Within MS-PBEl, Cd3BeS2Se2 in R3m is found to have a volume of 24.6 Å³/atom.
Cu₂MoNi in P4/mmm was studied in r2SCAN+rVV10 (remark: doubtful: a missing or small moment may come from starting with too little spin, or none), where its volume equals 12.4 Å³/atom.
Within HSE03, Cl₄Cs₂FZn in P4/mmm is found to have a volume of 31.9 Å³/atom.
AgLa₂LiO₂Se₂ in P4̄m2 was studied in r²SCAN, where its volume equals 19.6 Å³/atom.
Within HSE, CuGa₂Ti₂Zr in I4/mmm is found to have a volume of 16.1 Å³/atom.
Al₂Ni₃Zn in P4/mmm was studied in r²SCAN, where its volume equals 11.7 Å³/atom.
Within MACE-MPA-0 (machine-learned potential), MgNa₂Se₄Sn in I4̄ (P = 0.5 GPa) is found to have a volume of 29.7 Å³/atom.
Within HSE, BaGa₂Sb in P4mm is found to have a volume of 30.2 Å³/atom.
Sc2ZrAl6 in P6/mmm was studied in PET-OMat-S (machine-learned potential), where its volume equals 18.3 Å³/atom.
Within mBEEF, GaHf₂Mn₃ in R3̄m ((0001) in-plane biaxial strain of +0.5%) is found to have a volume of 14.1 Å³/atom.
Within SevenNet-0 (machine-learned potential), Mg5Se2Te3 in I-4m2 (-0.8% uniaxial strain along [001]) is found to have a volume of 31.2 Å³/atom.
Within GGA-PBEsol, L12 Ir₃V (under uniaxial strain of +3% in the [001] direction) is found to have a volume of 13.8 Å³/atom. In the lab, unstrained Ir3V (Pm-3m) shows a volume of 13.85 Å³/atom (diffraction).